With DFT-PBEsol, we obtain for Hf2Cr3N5 in No. 139 (remark: not the ground state) a ρ of 9.730 g/cm3, a ⟨d_NN⟩ of 2.035 Å, a lattice parameter a of 3.064 Å, a unit-cell edge length c of 21.20 Å and an avg. NN distance at the Cr site (6 neighbors) of 2.127 Å.

Calculations on FeCoPt2 in P4/mmm with DFT-PBEsol yield a ρ of 15.87 g/cm3, a ⟨d_NN⟩ of 2.639 Å, a lattice parameter a of 2.670 Å, a unit-cell edge length c of 7.409 Å and a minimum pair distance r_min around Pt sites of 2.632 Å.

With DFT-PBE, we obtain for KCr3O8 in No. 12 (antiferromagnetic order between adjacent (010) planes) a ρ of 2.837 g/cm3 and a ⟨d_NN⟩ of 1.779 Å.

Calculations on MgAl2ZrO6 in No. 155 with DFT-PBE yield a ρ of 4.557 g/cm3, a ⟨d_NN⟩ of 1.924 Å, a lattice parameter a of 5.147 Å, a unit-cell edge length c of 12.65 Å and an avg. NN distance at the Mg site (3 neighbors) of 2.013 Å.

Calculations on Pd4GeSi3 in No. 6 with DFT-PBEsol yield a ρ of 8.141 g/cm3, a ⟨d_NN⟩ of 2.438 Å, a lattice parameter a of 5.589 Å, a unit-cell edge length b of 3.479 Å, a unit-cell edge length c of 6.111 Å and a lattice angle β of the conventional cell of 90.05 deg.

Calculations on RhTe in F-43m with DFT-PBEsol yield a ρ of 7.732 g/cm3, a ⟨d_NN⟩ of 2.524 Å, a lattice parameter a of 5.829 Å and a minimum pair distance r_min around Rh sites of 2.524 Å.

Calculations on TaW3S8 in No. 44 with rev-vdW-DF2 yield a ρ of 7.505 g/cm3, a ⟨d_NN⟩ of 2.424 Å, a lattice parameter a of 3.210 Å, a unit-cell edge length b of 24.50 Å, a unit-cell edge length c of 5.563 Å and an avg. NN distance at the S site (3 neighbors) of 2.430 Å.

Calculations on MnP-type IrSi with DFT-PBEsol yield a ρ of 13.03 g/cm3, a ⟨d_NN⟩ of 2.411 Å, a lattice parameter a of 5.531 Å, a unit-cell edge length b of 3.243 Å, a unit-cell edge length c of 6.262 Å and an avg. NN distance at the Ir site (10 neighbors) of 2.649 Å. In experiments on IrSi (Pnma), the density is 13.1 g/cm³ and a = 5.558, b = 3.211, c = 6.273 Å (diffraction, on the paper's own axes).